First-principles data

ferroelectric NaNO2 was studied in r2SCANh, where its ΔEf equals -0.92 eV per atom. In experiments on it, the formation enthalpy is -85.9 kcal/mol (298 K).
Within revPBE+D3, monazite-(Nd) (NdPO4) is found to have a ΔEf of -2.94 eV per atom. Measurements on NdPO4 (P21/c) find a formation enthalpy of -1965 kJ/mol (monazite, powder, 298.15 K, high temperature drop solution calorimetry).
Within MS2, AlAs is found to have a ΔEf of -0.62 eV per atom. When it is measured, the formation enthalpy is -116.3 kJ/mol (298.15 K).
spinel CdCr2O4 (space group Fd-3m) was studied in SCAN, where its ΔEf equals -2.20 eV per atom.
Within SCAN, ferroelectric LiNbO3 is found to have a ΔEf of -2.83 eV per atom. When it is measured, the formation enthalpy is -1342 kJ/mol (rhombohedral, powder, 298 K, oxide melt solution calorimetry with thermochemical cycle).
Within revPBE, cubic ZrC is found to have a ΔEf of -0.83 eV per atom. As measured, ZrC (Fm-3m) has a formation enthalpy of -44.4 kcal/mol (298 K).
scheelite-type SrWO4 was studied in HSE06, where its ΔEf equals -2.69 eV per atom. In the lab, SrWO4 (I41/a) shows a formation enthalpy of -398.3 kcal/mol (298 K).
gamma′-Ni3Al (space group Pm-3m) was studied in optB86b-vdW, where its ΔEf equals -0.44 eV per atom. In experiments on it, the formation enthalpy is -0.3907 eV/atom (α').
rock-salt NaBr was studied in rVV10, where its ΔEf equals -1.62 eV per atom. In experiments on it, the formation enthalpy is -361 kJ/mol (cubic, 298 K).
rhombohedral Sr3Cr2O8 (space group R-3m) was studied in PBEsol, where its ΔEf equals -2.56 eV per atom.
tetragonal Na2Ti2As2O (space group I4/mmm) was studied in revPBE+D3, where its ΔEf equals -1.24 eV per atom.
Within r2SCAN, GaCl3 (space group C2/m) is found to have a ΔEf of -1.31 eV per atom. As measured, GaCl3 (C2/m) has a formation enthalpy of -525 kJ/mol (298 K, thermochemical tables).
Within BLYP, TaMn2 Laves phase is found to have a ΔEf of -0.19 eV per atom. In experiments on it, the formation enthalpy is -43.51 kJ/mol (C14 Laves, MgZn2-type, high-temperature direct synthesis calorimetry).
Within r2SCAN0, orthorhombic BeSiN2 (space group Pna21) is found to have a ΔEf of -1.45 eV per atom.
Within vdW-DF3-opt2, orthorhombic Cs2MgGe3Se8 (space group P212121) is found to have a ΔEf of -0.71 eV per atom.
Zr5Ge3 (space group P63/mcm) was studied in r2SCAN-L, where its ΔEf equals -0.80 eV per atom.